Simulation summary

compound & symmetry & system & functional & remark & result & expt. \\
\hline
SrHf7 & Pmm2 & ε_biax = +2.25% in the (001) plane & DFT (PBEsol) & - & density of states within about 0.2 eV of the Fermi level 0.896 states/eV per atom; energy relative to the unstrained cell 12.05 meV/atom; mean in-plane stress, positive in tension 3.738 GPa & - \\
Au2CuIn3 & P-3m1 & - & SevenNet-l3i5 (machine-learned potential) & - & shear modulus (Hill average) 11.50 GPa; Young's modulus (Hill average) 32.64 GPa; elastic constant C11 75.13 GPa; elastic constant C12 62.86 GPa; elastic constant C13 56.47 GPa; elastic constant C33 111.6 GPa & - \\
Cd4HgS2Te3 & Cm & - & MACE-MPA-0 (machine-learned potential) & - & volume 32.3 Å³ per atom & - \\
yttrium nickel borocarbide & I4/mmm & -1% [001] uniaxial strain & DFT (PBE) & - & mean transverse strain 0.334 % & - \\
Mn2FeCo & Pmmm & +1% biaxial strain in the (001) plane & DFT (PBE) & - & density of states within about 0.2 eV of the Fermi level 1.232 states/eV per atom; mean Fermi velocity 2.250 10⁵ m/s; spin polarisation near the Fermi level 47.95 %; largest spin moment on one atom 2.265 μB & - \\
ordered Ge1.5Si1.5N4 & P-6 & uniaxial [1-100] strain of +3%, laterally clamped & HSE06 hybrid DFT & - & calculated band gap 4.26 eV & - \\
Rb2MnV2O8 & P4bm & - & PBE+U & - & volume 18.0 Å³ per atom & - \\
WRe & Cmmm & -2% biaxial strain in the (100) plane & DFT (PBEsol) & doubtful: differences from other cells or methods may come from unequal k-meshes, smearings or other settings; without LO-TO splitting & top optical phonon 222 cm⁻¹ & - \\
Pb4SnTe5 & I4/mmm & - & HSE06 hybrid DFT & - & calculated smallest direct gap 0.734 eV & Pb0.8Sn0.2Te (alloy, Fm-3m): band gap 0.21 eV (300 K, p-type, near-surface region, from extrapolation of capacitance curve, electrolyte capacitance-voltage) \\
lithium hexafluoroarsenate(V) & R-3 & - & DFT (PBE) & - & mean electron mass 1.28 electron masses & - \\
Nb2WCrN4 & Amm2 & +2% equibiaxial strain in (001), other strain components zero & DFT (PBE) & - & net moment 0.22 μB per atom & - \\
Li2MnCoAs2 & P-4m2 & ε_biax = -2.4% in the (001) plane & DFT (PBEsol) & - & density of states within about 0.2 eV of the Fermi level 0.576 states/eV per atom; spin polarisation near the Fermi level -2.89 %; largest spin moment on one atom 2.477 μB & - \\
MnFeNi & I4mm & - & DFT (PBE) & not the ground state & net moment 1.25 μB per atom & - \\
Sr2RuSnO6 & P4/mbm & - & DFT (PBEsol) & - & volume 12.5 Å³ per atom & - \\
ε-tricobalt nitride & - & - & DFT (PBEsol) & - & volume 9.2 Å³ per atom & - \\
27R-carborundum & - & uniaxial [11-20] strain of +1.6%, laterally clamped & DFT (PBEsol) & - & calculated band gap 1.77 eV & unstrained SiC (α (wurtzite), P63mc): band gap 3.3 eV (indirect) \\
PbZnSSe & P3m1 & - & vdW-DF2 & doubtful: the gap is so narrow that the bands may be inverted & hole mass (harmonic mean over directions) 0.316 m_e & - \\
Bi2Te3 & R-3m & -0.8% biaxial strain in the (0001) plane & DFT-LDA & - & volume 32.9 Å³ per atom & unstrained Bi2Te3 (R-3m): volume 33.87 Å³/atom (diffraction) \\
MnP-type nickel monosilicide & Pnma & - & DFT (PBEsol) & - & volume 11.8 Å³ per atom & volume 12.09 Å³/atom (diffraction) \\
Rb3Sb2Cl9 & P321 & at the lattice parameters of Cs3Sb2Cl9 & DFT-LDA & - & mean electron mass 0.56 electron masses & - \\
HfSiC2 & P3m1 & - & r2SCAN meta-GGA & - & hole mass (harmonic mean over directions) 0.933 m_e & - \\
PdPt3SiGe3 & Pm & ε_biax = +1.6% in the (010) plane & PBE+rVV10L & - & density of states within about 0.2 eV of the Fermi level 0.259 states/eV per atom & - \\
ordered CaHf0.5Zr0.5S3 & R3 & external pressure of 4 GPa & RPBE & - & calculated smallest direct gap 1.603 eV & - \\
LiMg2 & P63/mmc & - & r2SCAN meta-GGA & - & calculated band gap 0.00 eV & - \\
GePH6F & - & nanosheet & PBE+D2 & doubtful & ionization potential 7.23 eV & - \\
NbZr2W3N6 & P3m1 & - & revPBE & - & density of states within about 0.4 eV of the Fermi level 0.476 states/eV per atom & - \\
ordered Rb2Zn0.5Hg0.5Cl4 & Pm & - & r2SCAN+rVV10 & - & mean electron mass 0.86 electron masses & - \\
Ge3C & P-3m1 & - & GFN1-xTB (tight binding) & - & density of states within about 0.2 eV of the Fermi level 0.517 states/eV per atom & - \\
Al3PAsSb & P3m1 & external pressure of 8 GPa & DFT (PBE) & - & lattice constant a 3.973 Å; lattice constant c 9.790 Å; density 3.830 g/cm³; mean distance to the nearest neighbour 2.392 Å; shortest distance from P to its first shell of neighbours 2.324 Å; longest distance from P to its first shell of neighbours 2.384 Å & - \\
ZrMoPt4Si6 & Pm & +0.75% uniaxial strain along [001] & DFT (PBEsol) & - & longest distance from Si to its first shell of neighbours 2.897 Å; mean transverse strain -0.233 % & - \\
Lu2AgTl & Fm-3m & external pressure of 4.5 GPa & DFT (PBEsol) & - & lowest optical phonon at the zone centre (negative if imaginary) 75.61 cm⁻¹ & - \\
Co3NiSi2 & Amm2 & - & DFT (PBEsol) & - & energy of formation -0.40 eV per atom & - \\